Q: What does r²SCAN give for InNaGeS$_{4}$ in I$\bar{4}$, no. 82?
A: The V/N is 27 Å³ per atom.

Q: What does PBEsol give for strontium niobium selenide (SrNbSe3) in Pm-3m?
A: The V/N is 25 Å³ per atom.

Task: estimate the PET-OMat-S (machine-learned potential) result for LaCdSrBaTe$_{4}$ in P2/m, no. 10.
Answer: lowest ω$_{opt}$(Γ) (< 0 if imaginary) 36.81 1/cm

Q: What does SevenNet-0 (machine-learned potential) give for Nb$_{3}$V$_{3}$Ge$_{2}$Si in P$\bar{6}$2m, no. 189 (remark: without LO-TO splitting)?
A: The highest-frequency Γ mode without LO–TO splitting is 421 1/cm.

Task: estimate the MACE-MPA-0 (machine-learned potential) result for Ag$_{2}$SbScSe$_{4}$ in Ama2, no. 40 (remark: doubtful: it relaxed to a cell whose proportions differ from the given one's by over 8%).
Answer: formation energy -0.5 eV atom⁻¹

Q: What does PET-OMAD-S (machine-learned potential) give for TaVSi in I4/mmm, no. 139?
A: The lowest ω$_{opt}$(Γ) (< 0 if imaginary) is 125.4 1/cm.

Task: estimate the HSE06 result for OsZnPb$_{2}$O$_{6}$ in I4/m, no. 87.
Answer: net spin moment 0.2 μB per atom

Task: estimate the WC result for cubic potassium hexachlorostannate.
Answer: effective mass of electrons 0.41 m0

Q: What does PET-OMAD-S (machine-learned potential) give for HgPbSe$_{2}$ in P3m1, no. 156?
A: The elastic constant C$_{44}$ is 9.08 GPa, the isotropic Poisson ratio (VRH) is 0.368, the polycrystalline longitudinal sound velocity is 2.731 km s⁻¹, the transverse sound velocity v$_{t}$ of the polycrystalline aggregate is 1.249 km s⁻¹ and the θ$_{D}$^el is 136.5 K.

Task: estimate the r²SCAN+SOC result for Fe$_{2}$Nb in Fd$\bar{3}$m, no. 227.
Answer: DOS within ~0.2 eV of E$_{F}$ 1.030 states/eV per atom, highest spin moment of any atom 2.441 μB and magnitude of the largest atomic orbital magnetic moment 0.037 μB

Task: estimate the PBEsol result for lithium hexafluoromolybdate(IV) in P312, no. 149 (ε$_{biax}$ = -1% in the (0001) plane).
Answer: V/N 11 Å³ per atom
Measurements on unstrained Li2MoF6 (P42/mnm) find a volume of 11.21 Å³/atom (diffraction).

Q: What does PBE0 give for ZrSHCl in R3m?
A: The computed smallest valence-to-conduction band gap at the same k-point is 3.791 eV.

Q: What does PBEsol give for Ni$_{4}$PtCoMn$_{4}$ in P4/m, no. 83 (ε$_{biax}$ = +2% in the (001) plane) (remark: not the ground state)?
A: The V/N is 12 Å³ per atom.

Q: What does rVV10 give for SnLa$_{2}$Br$_{2}$ in R$\bar{3}$m, no. 166 (ε$_{biax}$ = -2% in the (0001) plane)?
A: The V/N is 35 Å³ per atom.

Q: What does PET-OMat-S+D3(BJ) (machine-learned potential) give for 87R-silicon carbide (ε$_{biax}$ = +1.2% in the (11$\bar{2}$0) plane)?
A: The V/N is 10 Å³ per atom.
In experiments on unstrained SiC (R3m), the volume is 10.36 Å³/atom (diffraction).

Task: estimate the HSE06 result for Zr3GeP in P-1 (remark: doubtful: it includes the strain energy of another functional's geometry).
Answer: ΔE relative to the Cmcm configuration 116.7 meV atom⁻¹

Q: What does r²SCAN give for CrNa$_{3}$H$_{6}$ in C2/m, no. 12?
A: The net spin moment is 0.3 μB per atom.

Q: What does HSEsol give for Sc2OsCu in P4/mmm?
A: The bulk modulus is 119 GPa.

Task: estimate the optB88-vdW result for CsGeO6Cl in P312 (-0.8% uniaxial strain along [11-20]).
Answer: computed energy gap 2.5 eV

Task: estimate the LAK result for TaSn$_{2}$ScO$_{6}$ in P4/mmm, no. 123 (remark: doubtful: it includes the strain energy of another functional's geometry).
Answer: formation energy -2.5 eV atom⁻¹

Task: estimate the PET-OMat-S (machine-learned potential) result for CoFeCr$_{6}$B$_{4}$ in Amm2, no. 38 (ε$_{biax}$ = +1.6% in the (001) plane).
Answer: V/N 9 Å³ per atom

Q: What does HSE06+D3 give for berndtite (tin disulfide) in P$\bar{3}$m1, no. 164 (sheared by +2.4% between the [1$\bar{1}$00] and [11$\bar{2}$0] axes)?
A: The average nearest-neighbour interatomic distance is 2.540 Å, the smallest first-neighbour distance of tin is 2.540 Å and the maximum distance from Sn to its first-shell neighbors is 2.575 Å.

Task: estimate the WC result for Sb$_{2}$AlNAs$_{2}$ in P$\bar{3}$m1, no. 164.
Answer: formation energy 0.2 eV atom⁻¹

Q: What does r²SCAN give for NiCo$_{4}$ in Immm, no. 71 ((100) in-plane biaxial strain of +1.6%, no out-of-plane cell relaxation)?
A: The average nearest-neighbour interatomic distance is 2.464 Å, the smallest first-neighbour distance of cobalt is 2.464 Å and the maximum distance from Co to its first-shell neighbors is 2.546 Å.